At the DFT-PBEsol level, TiCoB3 (Cmcm) shows an atomic volume of 8 A^3/atom. At the EAM (force field) level, ordered Mo0.5W0.5Pt2Co (Amm2, No. 38) ((1,1) superlattice) shows an atomic volume of 14 A^3/atom. At the PET-MAD-S 1.6 (machine-learned potential) level, ZrTiTe2 (P-6m2) (1 + 1 superlattice) shows a formation energy from the elements of -0.9 eV/atom. When Mn2FeGa (tetragonal Heusler (D0_22-type), I4/mmm) is measured, the saturation moment per atom is 0.1775 μB (5 K, magnetometry). According to r2SCAN+SOC, Mn2FeGa (P4/mmm, No. 123) has a total magnetic moment per atom of 1.8 μB/atom.